Computed values

With PBE+U, we obtain for RbMnZn3F9 (P-6c2) a magnetization M of 0.36 Bohr magnetons per atom.

With DFT (PBE), we obtain for orthorhombic Fe₅Co₃Ni₂ (Cmmm, #65) a magnetization M of 2.01 Bohr magnetons per atom.

With PW91, we obtain for cubic antiperovskite Mn₃InC a magnetization M of 1.15 Bohr magnetons per atom.

Calculations on tetragonal AgBiVO₄ (P4₃22, #95) with r2SCAN meta-GGA yield a magnetization M of 0.14 Bohr magnetons per atom.

Experimentally, SrFeO3 (Pm-3m) has a saturation moment per atom of 0.7 μB (in a saturating field, 4 K, pulsed-field magnetization along [111]). With DFT (PBE), we obtain for cubic perovskite SrFeO3 (Pm-3m) a magnetization M of 0.68 Bohr magnetons per atom.

Calculations on hexagonal SrMnS₃ (P6₃mc, #186) with HSE06 hybrid DFT yield a magnetization M of 0.60 Bohr magnetons per atom.

With PBE+U, we obtain for monoclinic Rb₂Co₂Nb₄O₁₃ (C2/m, #12) a magnetization M of 0.29 Bohr magnetons per atom.

With PBE+U, we obtain for orthorhombic NaCoGe₂O₆ (C222, #21) a magnetization M of 0.00 Bohr magnetons per atom.

With DFT (PBE), we obtain for a nanosheet of VTe₂ a magnetization M of 0.33 Bohr magnetons per atom.

With r2SCAN meta-GGA, we obtain for SrFeTaO5 (C2/c) a magnetization M of 0.00 Bohr magnetons per atom.

Calculations on a nanosheet of NiSnO₂Cl₂ (uniaxial Δa/a_0 = +1.5% at fixed transverse dimensions, with a the shortest lattice vector) with DFT (PBE) (remark: doubtful: the k-mesh, or the interpolation on it, may be too coarse) yield a magnetization M of 0.34 Bohr magnetons per atom.

In the lab, unstrained Fe0.5Ni0.5 (alloy, Fm-3m) shows a saturation moment per atom of 1.56 μB (single crystal, 300 K, disordered, volume magnetization). Calculations on tetrataenite (NiFe) (-4.5% (001) biaxial strain, out-of-plane dimension fixed) with DFT (PBEsol) yield a magnetization M of 1.45 Bohr magnetons per atom.